DFT results

crystal  space group  system  theory  remark  result  experimental value
C₄V₅  C2/m  -  r2SCAN  -  ρ_calc 5.72 g/cm3; energy above the convex hull of competing phases 35 meV per atom; atomisation energy per atom 6.59 eV atom⁻¹; electronic DOS g(EF) 0.41 per eV per atom  -
CoMn₃P₄  Pm  -  r2SCAN  -  shear modulus of elasticity 119 GPa; tensile modulus 270 GPa  -
HgNa₂O₂  I4/mmm  -  HSE06  -  computed lowest direct bandgap 3.04 eV; bandgap calculated with spin–orbit coupling (SOC) 2.88 eV  -
Bi₂OY₂  C2/m  -  r2SCAN+rVV10  -  atomic volume 25.6 Å³/atom  -
KP₃Si₂  C2/c  -  r2SCAN  -  atomic volume 22.6 Å³/atom  volume 22.44 Å³/atom (296 K, diffraction)
B₃Pd₁₆ (100) surface  C2/c  -  r2SCAN  -  specific surface energy 1.73 J/m^2  -
Ag₂GeTe₃ (010) surface  Imm2  -  r2SCAN  -  ΔE_H* (r2SCAN) 0.47 eV; CH₃ adsorption energy using the regularized-restored SCAN (r²SCAN) functional 0.95 eV; E_ads(H) − E_ads(CH₃) (r²SCAN) -0.47 eV  -
ordered Cd₀.₁₂₅Zn₀.₈₇₅S  F4̄3m  -  r2SCAN  -  E_f -0.94 eV atom⁻¹  -
normal spinel magnesium indium oxide  -  -  r2SCAN  -  net magnetization 0.00 μ_B/atom  -
Hf₂MgN₃ (101̄3) surface  P3̄m1  -  r2SCAN  -  workfunction 2.86 eV  -
InO (indium monoxide)  I4/mmm  -  HSE06  -  computed lowest direct bandgap 1.64 eV  -
TiNbSbO6  Cc  (100) surface  r2SCAN  may be polar  specific surface energy 1.45 J/m^2  -
Sr4Se3  R-3m  -  r2SCAN+rVV10  -  atomic volume 34.3 Å³/atom  -
Ba₁₆O₃₂RuZr₇  P4/mmm  -  r2SCAN0  -  atomic volume 16.5 Å³/atom  -
ScHf4N6  Cmcm  -  r2SCAN  -  atomic volume 12.0 Å³/atom  -
palmierite-type Ba₃Nb₂O₈  R3̄m  -  HSE06  -  computed lowest direct bandgap 6.28 eV  -